Computed values

VTiMgB6 (No. 187) was studied in DFT-PBE, where its volume equals 8.5 Å³/atom. orthorhombic potassium tetrathioantimonate was studied in DFT-r2SCAN, where its volume equals 29.4 Å³/atom. In experiments on it, the volume is 29.12 Å³/atom (diffraction). Ga2Mn6LiGe4 (No. 38) was studied in DFT-r2SCAN, where its volume equals 15.1 Å³/atom. Within DFT-HSE06, Sn2Rb2O3 (No. 166) is found to have a calculated band gap of 1.65 eV.